DFT results

With r2SCAN, we obtain for Sc₁₆Cu₃₂Ga₁₅Al (Im3̄m, no. 229) (non-spin-polarized) a theoretical band gap of 0.00 eV. With r2SCAN, we obtain for a (011̄5)-oriented surface of Pd₄Ag (R3̄m, no. 166) a surface energy of 1.39 J/m². Calculations on a (100)-oriented surface of SiO₂ (Ibam, no. 72) with r2SCAN yield an ionization energy of 6.84 eV. Measurements on SiO2 (amorphous) find an ionisation energy of 9.4 eV. With optB86b-vdW, we obtain for α-GeTe (R3m, no. 160) a formation energy of -0.10 eV per atom. Experiment gives it a formation enthalpy of -7.8 kcal/mol (298 K). With r2SCAN, we obtain for a (010)-oriented surface of Ba₃Pt (Cmmm, no. 65) a surface energy of 0.19 J/m². Calculations on ordered KTe₀.₅S₁.₅ (P2₁/c, no. 14) with HSE06 yield a theoretical least direct gap of 3.28 eV. With the study of a defect in HSE06 (with r2SCAN's lattice and size correction), we obtain for antimony on the zirconium site (Sb_Zr) in ordered Hf₀.₅Zr₀.₅O₂ (P1̄, no. 2) a defect's acceptor level by HSE06, above the valence-band top of 3.14 eV, a defect's deepest level by HSE06, from the nearer band edge of 2.29 eV and a Sb's donor level below the conduction-band bottom, by HSE06 of 2.29 eV. With r2SCAN, we obtain for ZnTi₁₅N₁₆ (Im3̄m, no. 229) a volume of 9.5 Å³ per atom. Calculations on ikunolite (Bi4S3) (R-3m) with rev-vdW-DF2 yield a volume of 28.4 Å³ per atom. Experiment gives it a volume of 27.83 Å³/atom (diffraction). Calculations on Fe₇Pt₆ (R3̄m, no. 166) (double counting: fixed, kelvin: 600) with r2SCAN+DMFT at 600 K with a fixed double counting yield a magnetic ions' share of the states at the poorer edge of the gap by DMFT, taken as 0 if there is no gap or a wide band sets it of 0.00 %. With r2SCAN+rVV10, we obtain for a (311)-oriented surface of GeAs₄Se₈ (F4̄3m, no. 216) a surface energy of 0.30 J/m². Calculations on the (21-30) surface of Sr3Mg16 (P63/mmc) with r2SCAN yield a surface energy of 0.74 J/m². With r2SCAN, we obtain for a dilute Tc dopant in Nb₄N₅ (I4/m, no. 87) a heat of solution of Tc on Nb's site of 0.05 eV, a heat of solution of Tc on Nb's site at saturation of 0.32 eV, a change of volume by one atom of Tc on Nb's site of -1.3 Å³ and a binding energy of Tc on Nb's site with a vacancy of 0.21 eV. With r2SCAN, we obtain for Mg₂GeO₄ (Pnma, no. 62) a depth of the self-trapped hole's level of 2.06 eV and a hole self-trapping energy of 0.746 eV. Calculations on Zr26SnO54 (R-3m) with r2SCAN yield a magnetic moment of 0.00 μB per atom. With r2SCAN, we obtain for a (114)-oriented surface of CaPd₂Ag (I4/mmm, no. 139) a surface energy of 0.94 J/m².